Relaxed structures from a DFT study of Ru on C's site in Si2CN4 (Aea2)

They can include metastable forms and reference structures, such as a clean host or a free molecule. Learned potentials proposed many of the starting structures, and made any amorphous part.

A periodic cell (C11N48RuSi24, atomic moments summing to 1.6 μB), relaxed in r2SCAN with forces of up to 0.24 eV/Å left:
84
Lattice="10.9346 0 0 5.4673 -6.963 -7.2743 5.4673 6.963 -7.2743" pbc="T T T"
C 16.385 0.032 -14.336
Ru 10.475 -0.052 -13.277
N 19.659 -1.108 -12.159
C 19.189 0.02 -11.984
C 13.719 0.088 -11.877
N 13.879 -1.106 -11.825
N 18.798 1.134 -11.755
N 13.586 1.286 -11.85
Si 7.685 -4.096 -9.717
Si 13.176 -4.123 -9.715
Si 10.441 -2.831 -9.737
Si 15.886 -2.793 -9.706
Si 11.443 2.848 -9.743
Si 16.931 2.835 -9.722
Si 8.715 4.167 -9.724
Si 14.19 4.173 -9.699
N 10.824 -1.193 -9.551
C 10.938 0.009 -9.574
N 11.037 1.212 -9.556
C 16.435 0.013 -9.475
N 16.589 1.206 -9.462
N 16.297 -1.182 -9.427
N 11.653 -3.782 -8.958
N 17.109 -3.758 -8.958
N 8.922 -3.142 -8.97
N 14.371 -3.139 -8.957
N 7.501 3.21 -8.963
N 12.956 3.186 -8.985
N 15.693 3.748 -8.968
N 10.229 3.807 -8.969
Si 11.478 -4.135 -7.282
Si 6.019 -4.038 -7.261
Si 8.785 -2.758 -7.297
Si 14.188 -2.806 -7.282
Si 7.711 2.829 -7.295
Si 13.085 2.786 -7.317
Si 15.892 3.982 -7.279
Si 10.389 4.183 -7.297
C 13.514 -0.049 -7.074
C 8.354 0.064 -7.096
N 13.364 1.143 -7.106
N 8.32 1.268 -7.095
N 10.829 5.794 -7.051
N 11.009 -5.73 -7.005
N 13.632 -1.245 -6.983
N 8.413 -1.137 -7.043
N 5.55 5.502 -6.879
N 5.638 -5.577 -6.72
N 15.731 -3.016 -6.559
N 14.359 3.646 -6.552
N 13.022 -3.867 -6.54
N 7.55 -3.681 -6.546
N 10.298 -3.111 -6.542
N 6.16 2.953 -6.549
N 11.597 3.202 -6.544
N 8.862 3.882 -6.543
Si 13.102 -4.151 -4.853
Si 7.683 -4.072 -4.878
Si 4.909 -2.78 -4.863
Si 10.406 -2.749 -4.86
Si 11.467 2.884 -4.859
Si 14.258 4.104 -4.913
Si 8.736 4.231 -4.86
Si 6.063 2.76 -4.845
N 10.8 -1.131 -4.587
C 10.983 0.061 -4.597
N 5.141 -1.155 -4.496
C 5.489 -0.005 -4.498
N 11.178 1.25 -4.546
N 5.835 1.146 -4.421
N 6.163 -3.712 -4.13
N 11.606 -3.747 -4.118
N 3.416 -3.237 -4.115
N 8.883 -3.086 -4.116
N 7.541 3.242 -4.109
N 12.972 3.318 -4.106
N 4.799 3.707 -4.126
N 10.248 3.836 -4.113
C 2.741 0.035 -2.278
N 2.629 1.237 -2.284
N 2.87 -1.164 -2.24
C 8.244 0.025 -2.177
N 8.139 1.227 -2.197
N 8.343 -1.175 -2.1

A periodic cell (C11N48RuSi24, charge -1, atomic moments summing to 0.8 μB), relaxed in r2SCAN with forces of up to 0.33 eV/Å left:
84
Lattice="10.9346 0 0 5.4673 -6.963 -7.2743 5.4673 6.963 -7.2743" pbc="T T T"
C 16.4 -0.014 -14.313
N 19.256 -1.24 -11.966
C 13.643 0.018 -11.891
C 19.166 -0.038 -11.936
N 13.55 1.225 -11.88
N 13.753 -1.183 -11.835
N 19.06 1.161 -11.83
Si 13.121 -4.331 -9.704
Si 7.673 -4.081 -9.69
Si 10.446 -2.813 -9.716
Si 15.801 -2.812 -9.712
Si 16.98 2.703 -9.712
Si 11.448 2.86 -9.718
Si 8.706 4.189 -9.704
Si 14.264 4.178 -9.657
N 10.82 -1.177 -9.468
C 16.388 -0.057 -9.479
C 10.968 0.021 -9.493
N 16.923 1.024 -9.473
N 11.12 1.218 -9.456
N 15.854 -1.139 -9.433
N 17.148 -3.556 -8.953
N 8.93 -3.151 -8.954
N 12.933 3.289 -8.956
N 10.216 3.801 -8.953
N 11.629 -3.807 -8.95
N 14.364 -3.364 -8.944
N 7.505 3.219 -8.948
N 15.67 3.463 -8.94
Si 11.463 -4.17 -7.278
Si 5.994 -3.974 -7.295
Si 14.162 -2.881 -7.305
Si 8.771 -2.793 -7.275
Si 7.705 2.809 -7.286
Si 13.077 2.766 -7.315
Si 15.859 3.9 -7.281
Si 10.388 4.144 -7.271
N 5.43 -5.553 -7.215
C 13.506 -0.09 -7.208
N 13.363 1.105 -7.231
N 13.617 -1.289 -7.15
C 8.344 0.033 -7.091
N 8.305 1.236 -7.119
N 11.018 -5.775 -6.997
N 8.404 -1.169 -7.01
N 5.312 5.503 -6.981
N 10.837 5.748 -7.006
N 12.99 -3.871 -6.522
N 7.52 -3.714 -6.524
N 10.271 -3.174 -6.516
N 15.703 -3.022 -6.524
N 6.17 2.955 -6.528
N 11.582 3.137 -6.526
N 14.348 3.566 -6.502
N 8.859 3.841 -6.524
Si 7.673 -4.108 -4.852
Si 14.211 4.093 -4.881
Si 13.15 -4.198 -4.847
Si 4.912 -2.784 -4.834
Si 10.423 -2.83 -4.833
Si 6.001 2.765 -4.833
Si 11.451 2.811 -4.838
Si 8.691 4.154 -4.839
N 10.899 -1.222 -4.59
C 10.977 -0.018 -4.585
C 5.416 -0.002 -4.491
N 5.486 1.198 -4.488
N 11.073 1.186 -4.534
N 5.318 -1.202 -4.431
N 11.615 -3.863 -4.11
N 6.135 -3.784 -4.127
N 3.393 -3.167 -4.104
N 8.881 -3.113 -4.09
N 7.518 3.124 -4.099
N 12.977 3.165 -4.101
N 4.799 3.793 -4.117
N 10.232 3.805 -4.117
N 7.771 0.948 -2.356
N 2.903 -1.134 -2.192
C 2.689 0.054 -2.167
N 2.485 1.242 -2.094
N 8.91 -1.152 -1.907
C 8.583 0.13 -1.799
Ru 10.164 -0.024 -0.569

A periodic cell (C11N48RuSi24, charge -2), relaxed in r2SCAN with forces of up to 0.17 eV/Å left:
84
Lattice="10.9346 0 0 5.4673 -6.963 -7.2743 5.4673 6.963 -7.2743" pbc="T T T"
C 16.417 -0.031 -14.343
Ru 11.709 -0.041 -13.436
C 13.283 -0.049 -12.218
N 19.312 -1.253 -11.86
C 19.13 -0.063 -11.876
N 13.522 1.22 -11.927
N 13.996 -1.055 -11.759
N 18.916 1.123 -11.819
Si 7.653 -4.171 -9.683
Si 13.164 -4.133 -9.706
Si 10.414 -2.863 -9.716
Si 15.873 -2.825 -9.696
Si 11.46 2.812 -9.722
Si 16.916 2.783 -9.686
Si 8.701 4.102 -9.678
Si 14.204 4.137 -9.674
C 10.952 -0.027 -9.556
N 10.758 -1.219 -9.525
N 11.127 1.165 -9.491
N 16.299 -1.226 -9.365
C 16.409 -0.03 -9.444
N 16.553 1.164 -9.428
N 11.645 -3.794 -8.936
N 17.092 -3.782 -8.932
N 8.906 -3.224 -8.947
N 14.364 -3.175 -8.929
N 7.488 3.139 -8.925
N 12.953 3.194 -8.934
N 10.214 3.727 -8.935
N 15.702 3.727 -8.913
Si 11.483 -4.176 -7.266
Si 8.767 -2.82 -7.276
Si 14.17 -2.807 -7.262
Si 13.092 2.803 -7.27
Si 10.362 4.123 -7.265
Si 5.975 -4.043 -7.218
Si 7.697 2.773 -7.246
Si 15.917 3.961 -7.208
N 8.535 -1.163 -7.083
N 13.568 -1.235 -7.056
C 8.428 0.032 -7.101
C 13.522 -0.031 -7.072
N 8.371 1.235 -7.066
N 10.831 5.735 -7.076
N 11.101 -5.799 -7.03
N 13.452 1.171 -7.025
N 5.458 -5.557 -6.812
N 5.697 5.351 -6.643
N 13.003 -3.847 -6.51
N 7.496 -3.624 -6.504
N 10.269 -3.213 -6.513
N 15.706 -2.963 -6.52
N 6.123 2.798 -6.532
N 11.582 3.155 -6.509
N 14.346 3.702 -6.515
N 8.841 3.839 -6.513
Si 7.665 -4.172 -4.86
Si 13.124 -4.209 -4.833
Si 4.893 -2.788 -4.817
Si 10.393 -2.849 -4.832
Si 6.049 2.733 -4.813
Si 11.43 2.816 -4.826
Si 14.21 4.08 -4.848
Si 8.705 4.306 -4.828
N 10.824 -1.222 -4.6
C 10.944 -0.022 -4.61
N 11.072 1.177 -4.569
N 5.083 -1.155 -4.423
C 5.461 -0.013 -4.411
N 5.832 1.129 -4.313
N 11.611 -3.82 -4.087
N 6.15 -3.699 -4.089
N 3.393 -3.239 -4.078
N 8.877 -3.147 -4.081
N 7.524 3.23 -4.091
N 12.961 3.155 -4.09
N 4.769 3.66 -4.094
N 10.227 3.786 -4.09
C 2.71 -0.041 -2.185
C 8.258 0.008 -2.166
N 2.579 1.155 -2.24
N 8.099 1.202 -2.192
N 2.866 -1.236 -2.126
N 8.41 -1.188 -2.097

A periodic cell (C11N48RuSi24, charge -2), relaxed in r2SCAN with forces of up to 0.47 eV/Å left:
84
Lattice="10.9346 0 0 5.4673 -6.963 -7.2743 5.4673 6.963 -7.2743" pbc="T T T"
C 16.398 0.036 -14.361
Ru 10.233 0.034 -13.409
C 19.585 0.116 -12.253
N 19.479 -1.194 -12.074
C 13.711 0.083 -11.89
N 13.588 1.282 -11.873
N 13.874 -1.113 -11.83
N 18.771 1.032 -11.783
Si 7.704 -4.128 -9.698
Si 13.201 -4.104 -9.7
Si 10.45 -2.827 -9.749
Si 15.914 -2.781 -9.696
Si 16.952 2.823 -9.707
Si 11.476 2.854 -9.736
Si 8.727 4.126 -9.73
Si 14.234 4.173 -9.681
C 10.947 0.018 -9.588
N 10.794 -1.178 -9.54
C 16.44 0.026 -9.46
N 11.116 1.214 -9.541
N 16.321 -1.172 -9.44
N 16.53 1.222 -9.382
N 8.955 -3.188 -8.954
N 12.981 3.208 -8.966
N 10.246 3.795 -8.958
N 11.687 -3.743 -8.948
N 17.132 -3.738 -8.946
N 14.402 -3.131 -8.94
N 7.53 3.173 -8.946
N 15.731 3.767 -8.949
Si 11.527 -4.124 -7.276
Si 8.806 -2.788 -7.291
Si 14.203 -2.794 -7.256
Si 7.731 2.804 -7.28
Si 13.114 2.801 -7.296
Si 10.406 4.18 -7.287
Si 6.006 -3.978 -7.238
Si 15.92 3.996 -7.23
N 11.031 -5.728 -7.089
C 13.463 -0.051 -7.097
C 8.404 0.045 -7.1
N 13.294 1.135 -7.128
N 8.38 1.25 -7.089
N 10.795 5.803 -7.054
N 8.454 -1.156 -7.049
N 13.576 -1.247 -7.015
N 5.496 5.5 -6.801
N 5.409 -5.425 -6.697
N 13.054 -3.862 -6.532
N 7.561 -3.68 -6.52
N 10.315 -3.137 -6.527
N 15.768 -2.87 -6.546
N 6.192 2.91 -6.536
N 11.619 3.22 -6.531
N 14.396 3.579 -6.518
N 8.884 3.865 -6.528
Si 7.702 -4.061 -4.856
Si 14.251 4.169 -4.893
Si 13.165 -4.311 -4.842
Si 4.907 -2.759 -4.833
Si 10.466 -2.79 -4.842
Si 6.078 2.756 -4.832
Si 11.499 2.874 -4.848
Si 8.76 4.224 -4.85
N 10.83 -1.153 -4.59
C 10.969 0.045 -4.613
N 11.103 1.244 -4.583
N 5.11 -1.142 -4.373
C 5.512 -0.01 -4.436
N 5.919 1.122 -4.414
N 11.655 -3.776 -4.101
N 6.195 -3.67 -4.114
N 3.434 -3.259 -4.11
N 8.934 -3.108 -4.099
N 7.569 3.238 -4.099
N 13.005 3.206 -4.091
N 4.81 3.657 -4.106
N 10.278 3.84 -4.104
N 2.852 -1.208 -2.225
N 8.378 -1.161 -2.156
C 2.714 -0.01 -2.222
C 8.269 0.039 -2.181
N 2.586 1.19 -2.183
N 8.14 1.238 -2.176

A periodic cell (C11N48RuSi24, charge -2, atomic moments summing to 1.6 μB), relaxed in r2SCAN with forces of up to 0.22 eV/Å left:
84
Lattice="10.9346 0 0 5.4673 -6.963 -7.2743 5.4673 6.963 -7.2743" pbc="T T T"
C 16.437 -0.029 -14.339
Ru 11.647 -0.021 -13.203
C 13.348 -0.145 -12.222
C 19.122 -0.078 -11.867
N 13.138 1.124 -11.912
N 19.277 -1.273 -11.837
N 14.19 -1.02 -11.762
N 18.917 1.109 -11.813
Si 7.677 -4.172 -9.668
Si 13.18 -4.125 -9.716
Si 10.428 -2.844 -9.71
Si 15.906 -2.838 -9.687
Si 11.45 2.838 -9.724
Si 16.919 2.786 -9.68
Si 8.703 4.107 -9.688
Si 14.205 4.112 -9.693
N 10.786 -1.2 -9.51
C 10.931 0 -9.549
C 16.424 -0.035 -9.451
N 11.06 1.199 -9.499
N 16.34 -1.234 -9.381
N 16.533 1.165 -9.435
N 11.662 -3.785 -8.94
N 17.113 -3.794 -8.925
N 8.919 -3.199 -8.942
N 14.388 -3.182 -8.933
N 7.501 3.134 -8.929
N 12.951 3.186 -8.936
N 15.701 3.736 -8.923
N 10.217 3.758 -8.933
Si 11.502 -4.173 -7.271
Si 8.771 -2.823 -7.266
Si 14.193 -2.816 -7.265
Si 13.102 2.787 -7.273
Si 10.384 4.126 -7.262
Si 5.976 -4.09 -7.213
Si 7.698 2.794 -7.245
Si 15.913 4.041 -7.217
N 13.551 -1.257 -7.064
C 13.515 -0.052 -7.087
C 8.39 0.028 -7.065
N 13.448 1.149 -7.051
N 10.868 5.734 -7.066
N 11.095 -5.794 -7.029
N 8.496 -1.17 -7.042
N 8.32 1.232 -7.031
N 5.397 -5.559 -6.77
N 5.541 5.494 -6.73
N 13.025 -3.862 -6.516
N 7.523 -3.687 -6.508
N 10.286 -3.209 -6.516
N 15.738 -2.933 -6.537
N 6.135 2.889 -6.532
N 11.591 3.137 -6.509
N 14.348 3.679 -6.516
N 8.86 3.849 -6.512
Si 7.618 -4.2 -4.859
Si 14.217 4.073 -4.855
Si 13.147 -4.221 -4.837
Si 10.398 -2.883 -4.829
Si 4.896 -2.75 -4.835
Si 6.063 2.781 -4.823
Si 11.463 2.781 -4.826
Si 8.774 4.297 -4.827
N 10.745 -1.245 -4.557
C 10.928 -0.053 -4.595
N 11.109 1.139 -4.582
N 5.052 -1.105 -4.448
C 5.463 0.027 -4.441
N 5.866 1.161 -4.354
N 11.634 -3.828 -4.087
N 6.157 -3.635 -4.079
N 8.896 -3.271 -4.083
N 3.409 -3.24 -4.086
N 12.991 3.116 -4.085
N 7.538 3.293 -4.092
N 4.783 3.688 -4.09
N 10.264 3.75 -4.081
N 2.833 -1.234 -2.173
N 8.375 -1.201 -2.22
C 2.716 -0.034 -2.172
C 8.246 0 -2.243
N 8.102 1.199 -2.24
N 2.621 1.168 -2.144

A periodic cell (C11N48RuSi24, charge +1, atomic moments summing to 0.8 μB), relaxed in r2SCAN with forces of up to 0.29 eV/Å left:
84
Lattice="10.9346 0 0 5.4673 -6.963 -7.2743 5.4673 6.963 -7.2743" pbc="T T T"
C 16.377 0.01 -14.333
N 19.28 -1.254 -12.003
N 13.776 -1.15 -11.86
C 19.119 -0.063 -11.933
C 13.704 0.054 -11.848
N 18.949 1.128 -11.819
N 13.64 1.26 -11.769
Si 7.691 -4.133 -9.696
Si 13.096 -4.115 -9.7
Si 10.398 -2.771 -9.714
Si 15.851 -2.81 -9.706
Si 16.983 2.766 -9.691
Si 11.484 2.868 -9.696
Si 8.732 4.144 -9.697
Si 14.278 4.189 -9.647
N 10.703 -1.123 -9.517
C 10.952 0.056 -9.483
N 16.047 -1.173 -9.398
C 16.347 -0.009 -9.417
N 11.199 1.234 -9.394
N 16.624 1.161 -9.363
N 17.132 -3.681 -8.959
N 11.627 -3.7 -8.929
N 14.387 -3.317 -8.924
N 8.909 -3.171 -8.943
N 7.544 3.155 -8.936
N 12.977 3.326 -8.926
N 15.756 3.706 -8.911
N 10.255 3.818 -8.945
N 5.64 -5.777 -7.285
Si 6.037 -4.077 -7.302
Si 11.445 -4.134 -7.268
Si 14.191 -2.896 -7.261
Si 8.739 -2.823 -7.266
Si 13.076 2.745 -7.295
Si 7.75 2.76 -7.273
Si 10.399 4.164 -7.262
N 13.355 1.086 -7.215
Si 15.875 3.832 -7.208
N 11.002 -5.752 -7.098
C 13.595 -0.091 -7.138
N 8.309 1.187 -7.051
N 13.822 -1.271 -7.025
N 8.298 -1.223 -6.969
C 8.299 -0.019 -7.042
N 10.822 5.773 -6.972
N 5.209 5.481 -6.68
N 12.976 -3.863 -6.515
N 7.532 -3.808 -6.5
N 10.249 -3.156 -6.499
N 15.71 -3.24 -6.51
N 6.204 2.942 -6.504
N 11.594 3.155 -6.519
N 14.363 3.543 -6.486
N 8.872 3.829 -6.521
Si 14.208 4.074 -4.856
Si 13.134 -4.207 -4.834
Si 7.706 -4.108 -4.806
Si 4.924 -2.852 -4.842
Si 10.44 -2.791 -4.829
Si 6.022 2.743 -4.797
Si 11.445 2.827 -4.834
Si 8.723 4.195 -4.85
N 5.288 -1.221 -4.624
N 10.906 -1.188 -4.576
C 10.964 0.017 -4.577
C 5.476 -0.037 -4.546
N 11.017 1.221 -4.493
N 5.672 1.146 -4.4
N 6.17 -3.777 -4.098
N 11.618 -3.819 -4.087
N 3.419 -3.227 -4.092
N 8.895 -3.055 -4.065
N 7.53 3.188 -4.092
N 12.973 3.154 -4.094
N 4.791 3.743 -4.099
N 10.245 3.834 -4.109
N 2.857 -1.195 -2.194
C 2.717 0.004 -2.196
N 7.814 1.124 -2.223
C 8.294 0.046 -2.114
N 2.553 1.198 -2.138
N 8.905 -1.031 -1.917
Ru 10.491 -0.281 -0.598

A periodic cell (C11N48RuSi24, charge -2), relaxed in r2SCAN with forces of up to 0.21 eV/Å left:
84
Lattice="10.9346 0 0 5.4673 -6.963 -7.2743 5.4673 6.963 -7.2743" pbc="T T T"
C 16.38 0.01 -14.361
Ru 10.228 0.005 -13.386
C 19.571 0.132 -12.245
N 19.547 -1.184 -12.099
C 13.689 0.069 -11.897
N 13.535 1.265 -11.887
N 13.885 -1.12 -11.829
N 18.721 1.007 -11.766
Si 10.429 -2.851 -9.757
Si 7.678 -4.126 -9.711
Si 13.174 -4.128 -9.709
Si 15.888 -2.801 -9.705
Si 11.447 2.833 -9.742
Si 16.927 2.812 -9.707
Si 8.704 4.121 -9.733
Si 14.208 4.149 -9.683
N 10.805 -1.206 -9.57
C 10.931 -0.006 -9.613
N 11.075 1.193 -9.551
N 16.249 -1.18 -9.456
C 16.4 0.015 -9.462
N 16.52 1.208 -9.371
N 11.662 -3.769 -8.953
N 8.93 -3.193 -8.957
N 7.504 3.17 -8.951
N 12.959 3.173 -8.972
N 10.223 3.778 -8.961
N 17.113 -3.74 -8.94
N 14.381 -3.168 -8.945
N 15.707 3.758 -8.947
Si 11.5 -4.152 -7.281
Si 8.794 -2.798 -7.293
Si 14.168 -2.823 -7.264
Si 7.707 2.797 -7.287
Si 13.092 2.774 -7.3
Si 10.387 4.158 -7.291
Si 5.975 -3.997 -7.236
Si 15.9 3.998 -7.229
N 10.989 -5.751 -7.087
N 13.503 -1.284 -7.05
N 8.461 -1.16 -7.056
C 13.426 -0.083 -7.109
C 8.396 0.041 -7.104
N 13.3 1.111 -7.116
N 8.362 1.245 -7.092
N 10.805 5.773 -7.056
N 5.509 5.481 -6.777
N 5.386 -5.452 -6.706
N 15.737 -2.877 -6.553
N 6.165 2.892 -6.551
N 13.027 -3.894 -6.531
N 7.533 -3.681 -6.534
N 10.298 -3.159 -6.526
N 11.593 3.184 -6.535
N 14.371 3.569 -6.532
N 8.86 3.856 -6.536
Si 7.668 -4.076 -4.87
Si 8.735 4.212 -4.858
Si 14.241 4.166 -4.907
Si 13.135 -4.331 -4.838
Si 4.879 -2.773 -4.839
Si 10.434 -2.808 -4.841
Si 6.056 2.738 -4.846
Si 11.48 2.86 -4.847
N 10.791 -1.167 -4.596
C 10.956 0.028 -4.609
N 11.118 1.223 -4.568
N 5.067 -1.153 -4.375
C 5.492 -0.027 -4.449
N 5.924 1.096 -4.441
N 11.627 -3.79 -4.102
N 6.168 -3.679 -4.116
N 3.406 -3.274 -4.114
N 8.9 -3.132 -4.101
N 7.54 3.234 -4.104
N 12.982 3.229 -4.1
N 4.781 3.619 -4.11
N 10.247 3.814 -4.109
N 2.84 -1.208 -2.23
C 2.699 -0.009 -2.237
C 8.23 0.01 -2.192
N 2.57 1.192 -2.209
N 8.104 1.209 -2.211
N 8.334 -1.19 -2.148

A periodic cell (C11N48RuSi24, charge -2), relaxed in r2SCAN with forces of up to 0.19 eV/Å left:
84
Lattice="10.9346 0 0 5.4673 -6.963 -7.2743 5.4673 6.963 -7.2743" pbc="T T T"
C 16.377 -0.008 -14.416
Ru 10.495 -0.026 -12.729
C 19.544 0.089 -12.068
N 19.589 -1.205 -11.951
C 13.764 0.138 -11.88
N 13.614 1.335 -11.853
N 13.962 -1.055 -11.845
N 18.662 0.991 -11.833
C 10.845 -0.038 -10.409
N 11.035 1.15 -9.949
Si 10.414 -2.784 -9.803
N 10.795 -1.167 -9.793
Si 11.429 2.748 -9.811
Si 7.669 -4.162 -9.675
Si 13.141 -4.087 -9.712
Si 15.896 -2.827 -9.656
Si 16.885 2.825 -9.672
Si 8.709 4.069 -9.723
Si 14.169 4.174 -9.655
N 16.343 -1.209 -9.388
C 16.398 0 -9.428
N 16.438 1.206 -9.382
N 11.633 -3.729 -8.96
N 8.911 -3.182 -8.966
N 12.942 3.135 -8.982
N 10.214 3.688 -8.96
N 17.07 -3.864 -8.892
N 14.36 -3.148 -8.939
N 7.48 3.152 -8.94
N 15.7 3.841 -8.908
Si 11.463 -4.15 -7.302
Si 8.787 -2.787 -7.305
Si 14.142 -2.831 -7.259
Si 7.686 2.817 -7.267
Si 13.067 2.772 -7.303
Si 10.381 4.129 -7.308
Si 5.974 -4.109 -7.156
Si 15.863 4.084 -7.178
N 10.986 -5.768 -7.138
C 13.464 -0.068 -7.059
C 8.368 0.049 -7.072
N 10.819 5.753 -7.118
N 13.562 -1.268 -7.008
N 8.486 -1.148 -7.041
N 13.343 1.127 -7.037
N 8.27 1.249 -7.029
N 15.698 -2.999 -6.554
N 12.988 -3.896 -6.528
N 7.539 -3.682 -6.534
N 10.275 -3.175 -6.512
N 6.14 2.972 -6.547
N 11.572 3.169 -6.517
N 14.307 3.658 -6.535
N 8.854 3.872 -6.525
N 5.455 5.548 -6.542
N 5.574 -5.518 -6.289
Si 7.684 -4.013 -4.855
Si 4.864 -2.763 -4.853
Si 6.046 2.731 -4.85
Si 14.212 4.109 -4.869
Si 13.105 -4.321 -4.837
Si 10.44 -2.798 -4.836
Si 11.439 2.856 -4.83
Si 8.734 4.255 -4.844
N 10.875 -1.172 -4.625
C 10.962 0.03 -4.609
N 4.925 -1.093 -4.53
C 5.468 -0.015 -4.547
N 6.011 1.063 -4.507
N 11.055 1.231 -4.533
N 11.61 -3.797 -4.077
N 6.212 -3.527 -4.111
N 3.405 -3.315 -4.109
N 8.913 -3.066 -4.076
N 12.936 3.22 -4.066
N 7.512 3.288 -4.104
N 4.723 3.512 -4.113
N 10.234 3.83 -4.076
N 2.889 -1.245 -2.211
C 2.735 -0.047 -2.231
C 8.183 0.037 -2.17
N 2.594 1.155 -2.213
N 8.082 1.239 -2.21
N 8.275 -1.166 -2.083

A periodic cell (C23N96RuSi48, charge -2), relaxed in r2SCAN:
168
Lattice="0 -13.9259 0 0 0 -14.5487 10.9346 -6.963 -7.2743" pbc="T T T"
N 10.232 -16.874 -21.098
Si 7.659 -18.124 -19.409
Si 10.363 -16.69 -19.395
Si 8.769 -9.819 -19.427
N 8.379 -8.201 -19.161
C 8.194 -7.011 -19.177
N 7.963 -5.829 -19.117
N 10.539 -15.057 -18.995
C 10.92 -13.916 -18.982
N 8.864 -17.158 -18.653
N 7.519 -10.763 -18.668
N 10.254 -10.232 -18.662
Si 8.712 -16.779 -16.985
Si 7.689 -11.123 -16.995
Si 4.955 -9.8 -16.989
Si 10.424 -9.785 -17.012
Si 5.981 -4.153 -16.976
C 8.188 -13.955 -16.754
N 5.353 -8.175 -16.751
N 10.749 -8.145 -16.78
C 5.481 -6.977 -16.759
N 8.315 -15.153 -16.703
N 8.058 -12.756 -16.743
N 5.614 -5.78 -16.712
N 7.495 -17.736 -16.222
N 10.227 -17.122 -16.234
N 6.176 -10.764 -16.238
N 8.911 -10.161 -16.241
N 3.444 -10.143 -16.242
N 4.772 -3.177 -16.233
Si 4.912 -16.725 -14.552
Si 10.383 -16.746 -14.57
Si 6.017 -11.109 -14.555
Si 8.752 -9.784 -14.571
Si 3.297 -9.747 -14.567
Si 7.641 -18.071 -14.543
Si 0.513 -10.982 -14.514
Si 2.256 -4.156 -14.542
N 3.055 -8.095 -14.379
C 2.967 -6.898 -14.399
N 2.928 -5.695 -14.376
N 5.392 -15.121 -14.345
N 10.751 -15.11 -14.317
C 5.511 -13.925 -14.331
C 10.932 -13.918 -14.344
N 5.676 -12.731 -14.285
N 8.383 -8.154 -14.313
C 8.207 -6.962 -14.323
N 8.034 -5.77 -14.272
N 0 -12.501 -14.127
N 0.241 -1.589 -13.953
N 6.126 -17.713 -13.803
N 8.87 -17.099 -13.811
N 7.535 -10.738 -13.809
N 2.033 -10.568 -13.806
N 4.806 -10.14 -13.815
N 10.261 -10.138 -13.808
N 0.682 -4.14 -13.827
N 3.394 -3.088 -13.809
Ru 0.785 -13.948 -13.466
C 2.341 -13.946 -12.232
Si 2.202 -11.115 -12.163
Si 8.715 -16.74 -12.134
Si 7.677 -11.088 -12.128
Si 4.931 -9.774 -12.136
Si 10.411 -9.774 -12.132
Si 0.597 -4.211 -12.106
Si 5.96 -4.119 -12.121
Si 3.242 -2.624 -12.125
N 8.359 -15.106 -11.883
C 8.204 -13.91 -11.901
N 2.594 -12.681 -11.928
N 8.063 -12.713 -11.862
N 5.356 -8.15 -11.892
N 10.789 -8.147 -11.879
C 5.48 -6.95 -11.899
N 3.043 -14.958 -11.771
N 5.619 -5.753 -11.845
N 0.354 -5.81 -11.604
N 7.496 -17.697 -11.388
N 10.23 -17.104 -11.39
N 6.16 -10.739 -11.389
N 0.691 -10.633 -11.39
N 3.417 -10.084 -11.394
N 8.899 -10.124 -11.375
N 2.075 -3.717 -11.386
N 4.77 -3.135 -11.387
Si 0.535 -11.088 -9.752
Si 7.656 -18.073 -9.714
Si 4.942 -16.702 -9.723
Si 10.387 -16.747 -9.709
Si 5.988 -11.095 -9.717
Si 8.756 -9.782 -9.683
Si 3.255 -9.749 -9.728
Si 2.236 -4.093 -9.726
C 0.009 -13.917 -9.553
N 10.712 -15.11 -9.466
C 5.482 -13.909 -9.457
C 10.927 -13.926 -9.503
N 0.176 -12.723 -9.496
C 8.223 -6.964 -9.465
C 2.768 -6.916 -9.464
N 8.019 -5.778 -9.483
N 5.379 -15.107 -9.385
N 5.626 -12.713 -9.431
N 8.41 -8.155 -9.407
N 2.904 -8.115 -9.422
N 2.64 -5.716 -9.433
N 6.145 -17.708 -8.964
N 8.875 -17.113 -8.962
N 2.032 -10.706 -8.963
N 7.506 -10.734 -8.968
N 4.77 -10.125 -8.966
N 0.716 -3.757 -8.956
N 10.253 -10.189 -8.939
N 3.437 -3.128 -8.949
Si 8.694 -16.726 -7.288
Si 2.187 -11.084 -7.3
Si 7.658 -11.115 -7.299
Si 4.927 -9.776 -7.291
Si 0.553 -4.13 -7.292
Si 5.996 -4.142 -7.291
Si 3.28 -2.794 -7.281
Si 10.476 -9.948 -7.231
N 8.104 -15.15 -7.098
C 8.063 -13.947 -7.097
N 2.898 -15.098 -6.984
C 2.728 -13.906 -7.046
N 2.557 -12.713 -7.033
N 7.998 -12.745 -7.041
N 5.297 -8.153 -7.005
C 5.444 -6.957 -7.048
N 0.178 -5.763 -7.036
N 5.582 -5.761 -7.027
N 7.518 -17.754 -6.535
N 0.676 -10.73 -6.536
N 6.147 -10.742 -6.542
N 8.903 -10.21 -6.542
N 3.413 -10.135 -6.536
N 2.061 -3.768 -6.533
N 4.79 -3.164 -6.528
Si 4.941 -16.749 -4.85
Si 0.528 -11.088 -4.86
Si 6.005 -11.109 -4.868
Si 3.265 -9.781 -4.857
Si 2.209 -4.129 -4.859
N 5.323 -15.127 -4.571
C 0.01 -13.915 -4.631
C 5.476 -13.933 -4.623
N 0.166 -12.72 -4.609
N 5.63 -12.738 -4.615
N 2.92 -8.145 -4.595
C 2.751 -6.952 -4.628
N 2.585 -5.758 -4.604
N 6.145 -17.728 -4.106
N 2.037 -10.728 -4.107
N 4.781 -10.155 -4.116
N 0.696 -3.771 -4.109
N 3.421 -3.167 -4.106
Si 2.191 -11.086 -2.419
Si 0.551 -4.144 -2.43
Si 3.259 -2.801 -2.425
N 2.911 -15.099 -2.188
C 2.73 -13.908 -2.212
N 2.577 -12.714 -2.222
N 0.206 -5.779 -2.217
N 0.693 -10.69 -1.68
N 2.051 -3.771 -1.675
